First-principles data

Q: What does GGA-PBEsol give for Bi3Rh4Mn4Sb (space group P-43m, #215)?
A: The density of states within about 0.4 eV of the Fermi level is 0.679 states/eV per atom, the spin polarisation near the Fermi level is 9.96 %, the shear modulus (Hill average) is 28.99 GPa, the Young's modulus (Hill average) is 80.24 GPa, the highest zone-centre vibration of the computed cell is 209.5 cm⁻¹ and the largest spin moment on one atom is 3.750 μB.

Q: What does GGA-PBEsol give for GaScY2N4 (space group Pmmm, #47)?
A: The lowest optical phonon at the zone centre (negative if imaginary) is -216.1 cm⁻¹.

Q: What does GGA-PBEsol give for Cs2AsBr5 (space group I4mm)?
A: The mean electron effective mass is 0.75 m_e.

Q: What does r²SCAN give for Zn4Cd3Se7 (space group R3m, #160)?
A: The calculated band gap is 1.21 eV.

Q: What does HSE12 give for Ti10CdIn (space group C2/m) (-3% uniaxial strain along [100], other dimensions held)?
A: The density of states within about 0.4 eV of the Fermi level is 0.627 states/eV per atom.

Q: What does HSE06+D3(BJ) give for H4SnP2F2 (space group C2/m, #12)?
A: The volume is 14.1 Å³/atom.

Q: What does GGA-PBEsol give for L12 TiPt3 (space group Pm-3m) (-2% uniaxial strain along [111])?
A: The volume is 14.7 Å³/atom.
As measured, unstrained TiPt3 (Pm-3m) has a volume of 14.80 Å³/atom (diffraction).

Q: What does r²SCAN+rVV10 give for Sn3NbS8 (space group P-3m1, #164)?
A: The formation energy is -0.70 eV/atom.

Task: estimate the SevenNet-l3i5 (machine-learned potential) result for Tl3TeBr (space group C2/m, #12) (+3% biaxial strain in the (100) plane) (remark: without LO-TO splitting).
Answer: highest zone-center phonon frequency 89 cm-1

Q: What does DFT-LDA give for Hg2AgAlS4 (space group I-42m)?
A: The formation energy is -0.56 eV/atom.

Q: What does GGA-PBEsol give for chalcopyrite AlAgS2 (+2.4% biaxial strain in the (110) plane)?
A: The volume is 21.2 Å³/atom.
Experimentally, unstrained AlAgS2 (I-42d) has a volume of 20.80 Å³/atom (diffraction).

Q: What does GGA-PBEsol give for ZnCaLi2Rb2Se4 (space group C222, #21) (remark: without LO-TO splitting)?
A: The highest zone-center phonon frequency is 400 cm-1.

Q: What does GGA-PBEsol give for Rh3Ti2Y (space group P4/mmm, #123)?
A: The Poisson's ratio (Hill average) is 0.350, the longitudinal speed of sound in a polycrystal is 5.232 km/s, the transverse speed of sound in a polycrystal is 2.513 km/s and the elastic Debye temperature is 333.2 K.

Task: estimate the HSE06+BSE result for SrBaCl4 (space group P4/mmm, #123).
Answer: refractive index at 589 nm with excitons 1.866

Task: estimate the GW (G₀W₀@PBEsol) result for LiNbO3 (space group P4mm).
Answer: calculated smallest direct gap 4.441 eV
Experiment gives LiNbO3 (R3c) a smallest direct gap of 4.0 eV (single crystal, 298 K, direct transition).

Q: What does r²SCAN+D3(BJ) give for TaBiO5 (space group C2/c)?
A: The formation energy is -1.79 eV/atom.

Q: What does HSE give for Mg3ZnSeTe3 (space group Cm)?
A: The calculated smallest direct gap is 2.503 eV and the hole mass (harmonic mean over directions) is 0.418 m_e.

Q: What does HSE give for MgSnPAs (space group R3m)?
A: The mean electron effective mass is 0.07 m_e.

Q: What does r²SCAN+D3(BJ) give for Li2NaBrI2 (space group I4/mmm, #139) (at 1 GPa)?
A: The lowest optical phonon at the zone centre (negative if imaginary) is 50.56 cm⁻¹, the mean electronic relative permittivity is 3.554, the long-wavelength refractive index (mean over directions) is 1.885 and the birefringence (extraordinary less ordinary index) is -0.021.

Q: What does GGA-PBEsol give for Au2Cs2Te5Se (space group C2, #5) (remark: doubtful)?
A: The mean electronic relative permittivity is 15.00 and the long-wavelength refractive index (mean over directions) is 3.873.

Task: estimate the LAK result for Au2PtTi (space group P4/mmm, #123) (remark: doubtful: it relaxed to a cell whose proportions differ from the given one's by over 8%).
Answer: density of states within about 0.2 eV of the Fermi level 0.641 states/eV per atom, mean Fermi velocity 3.647 10⁵ m/s, spin polarisation near the Fermi level 29.11 % and largest spin moment on one atom 1.188 μB

Q: What does N12 give for FeNi2Te4 (space group C2/m) (at 2.5 GPa) (remark: doubtful: the average over energy may be far from the value at the Fermi level itself, and can even change the other way)?
A: The density of states within about 0.2 eV of the Fermi level is 0.745 states/eV per atom.

Task: estimate the HSE03 result for In3Ir2TiZr2 (space group Amm2, #38).
Answer: volume 19.2 Å³/atom

Task: estimate the GGA-PBEsol result for WYN3 (space group R3c, #161) (-1% uniaxial strain along [11-20]).
Answer: lowest optical phonon at the zone centre (negative if imaginary) 106.9 cm⁻¹, mean electronic relative permittivity 13.18 and long-wavelength refractive index (mean over directions) 3.631